Simulation summary

| formula | space group | system | theory | remark | result | measured |
|---|---|---|---|---|---|---|
| 2H-WSe2 | P63/mmc | -1.5% biaxial strain in the (0001) plane | PET-MAD-S 1.6+D3(BJ) (machine-learned potential) | without LO-TO splitting | ω_max(Γ) 317 cm⁻¹ | unstrained WSe2 (P63/mmc): highest zone-centre phonon = 310 cm⁻¹ (resonant Raman scattering) |
| MgPbC2N4 | C2/m | - | PBE | - | average electron effective mass 0.43 m₀ | - |
| Y4Ti3SnO14 (yttrium titanium tin oxide) | R-3m | +4.5% shear strain between [1-100] and [11-20] | PBEsol | - | reciprocal of the direction-averaged inverse hole effective mass 0.782 m₀; energy relative to the unstrained structure 8.095 meV per atom; stress in shear 4.851 GPa | - |
| RuCo3Si8 (ruthenium cobalt silicide) | Cmmm | - | PBE | - | largest Co–ligand distance in the first coordination shell 2.358 Å | - |
| Fe5Co4Ni intermetallic | P4/mmm | +1% biaxial strain in the (001) plane | PBEsol | - | average volume per atom 11.0 Å³/atom | - |
| InGaBi2 | P3m1 | - | PET-OMat-S (machine-learned potential) | - | ΔHf 0.05 eV/atom | - |
| IrPtGeSi | Pm | +1.2% biaxial strain in the (001) plane | PBE | - | average volume per atom 15.8 Å³/atom | - |
| MnFe5Se6 | P-3m1 | - | PBE | - | total magnetic moment per atom 0.20 Bohr magnetons per atom | - |
| ZrSSe | P3m1 | - | PBE+D3(BJ) | without LO-TO splitting | ω_max(Γ) 310 cm⁻¹ | - |
| Nb4TiCN4 | R3m | on the lattice of Nb4CrCN4 | PBEsol | - | DOS within ~0.2 eV of EF 0.457 states/eV per atom | - |
| zinc-blende ZnTe | - | +3% uniaxial strain along [110], other dimensions held | PBE | - | theoretical direct band gap 0.874 eV | unstrained ZnTe (F-43m): band gap = 2.26 eV (bulk) |
| ordered Cd0.5Zn0.5O | P3m1 | +0.75% biaxial strain in the (0001) plane | revPBE | - | average volume per atom 15.1 Å³/atom | - |
| antiferrodistortive strontium titanate | - | - | LDA | - | lowest zone-centre optic mode frequency (negative when imaginary) 23.27 cm⁻¹ | - |
| Ga5AlAs6 (gallium aluminum arsenide) | P3m1 | +2.4% biaxial strain in the (0001) plane | PBEsol | - | out-of-plane strain ε⊥ for the (0001) orientation -1.091 % | - |
| YCu2InO4 (yttrium copper indium oxide) | P-3m1 | - | MACE-MPA-0 (machine-learned potential) | - | average volume per atom 15.3 Å³/atom | - |
| La2RuAl8 intermetallic | P4/mmm | - | r2SCAN+rVV10 | - | DOS within ~0.4 eV of EF 0.327 states/eV per atom | - |